Calculated properties

Q: What does r²SCAN+rVV10 shifted to the HSE06 gap give for K3TeS2 in P-62m?
A: The refractive index n (λ → ∞) is 2.02, the electronic contribution to the dielectric constant is 4.07, the 589 nm refractive index is 2.28, the static electronic birefringence is 0.669, the birefringence (λ = 589 nm) is 1.164 and the photon energy at which the direct absorption coefficient reaches 1 μm⁻¹ is 2.66 eV.

Task: estimate the r²SCAN shifted to the HSE06 gap with spin–orbit coupling result for BaSr3Bi2O in I4mm.
Answer: refractive index n (λ → ∞) 2.96, electronic contribution to the dielectric constant 8.75, 589 nm refractive index 3.40, static electronic birefringence 0.156, birefringence (λ = 589 nm) 0.395 and photon energy at which the direct absorption coefficient reaches 1 μm⁻¹ 0.81 eV

Q: What does r²SCAN shifted to the HSE06 gap give for rhombohedral Bi2O6PdSr in R3?
A: The refractive index n (λ → ∞) is 2.54, the electronic contribution to the dielectric constant is 6.44, the 589 nm refractive index is 2.83, the static electronic birefringence is 0.098, the birefringence (λ = 589 nm) is 0.175 and the photon energy at which the direct absorption coefficient reaches 1 μm⁻¹ is 2.30 eV.

Q: What does r²SCAN+rVV10 shifted to the HSE06 gap give for rhombohedral Te3Y2 in R-3?
A: The refractive index n (λ → ∞) is 2.80, the electronic contribution to the dielectric constant is 7.84, the 589 nm refractive index is 3.50, the static electronic birefringence is 0.032, the birefringence (λ = 589 nm) is 0.157 and the photon energy at which the direct absorption coefficient reaches 1 μm⁻¹ is 1.97 eV.

Q: What does r²SCAN+rVV10 shifted to the HSE06 gap give for monoclinic AsBa6S2Se3 in C2/m?
A: The refractive index n (λ → ∞) is 2.29, the electronic contribution to the dielectric constant is 5.24, the 589 nm refractive index is 2.42, the static electronic birefringence is 0.045, the birefringence (λ = 589 nm) is 0.178 and the photon energy at which the direct absorption coefficient reaches 1 μm⁻¹ is 1.21 eV.

Task: estimate the r²SCAN+U+rVV10 shifted to the HSE06 gap result for rhombohedral Br2Ni in R-3m.
Answer: refractive index n (λ → ∞) 2.09, electronic contribution to the dielectric constant 4.35, 589 nm refractive index 2.16, static electronic birefringence 0.074, birefringence (λ = 589 nm) 0.085 and Abbe value 18

Q: What does r²SCAN shifted to the HSE06 gap give for orthorhombic O2Te in Fdd2?
A: The refractive index n (λ → ∞) is 2.08, the electronic contribution to the dielectric constant is 4.33, the 589 nm refractive index is 2.14, the static electronic birefringence is 0.314, the birefringence (λ = 589 nm) is 0.348 and the Abbe value is 25.
Experiment gives O2Te (alpha, tetragonal paratellurite, P41212) an electronic permittivity of 5.38 (single crystal, along c, 300 K, FT-IR reflectance). Experiment gives O2Te (phase not stated) a refractive index of 2.26 (single crystal, at 630 nm, anomalous Bragg diffraction geometry). Experiment gives O2Te (tellurite, Pbca) a size of the birefringence of 0.35 (single crystal, at 671 nm).

Q: What does r²SCAN shifted to the HSE06 gap give for rhombohedral ordered Na0.5Li0.5F in R-3m?
A: The refractive index n (λ → ∞) is 1.35, the electronic contribution to the dielectric constant is 1.83, the 589 nm refractive index is 1.36, the static electronic birefringence is 0.001, the birefringence (λ = 589 nm) is 0.001 and the Abbe value is 120.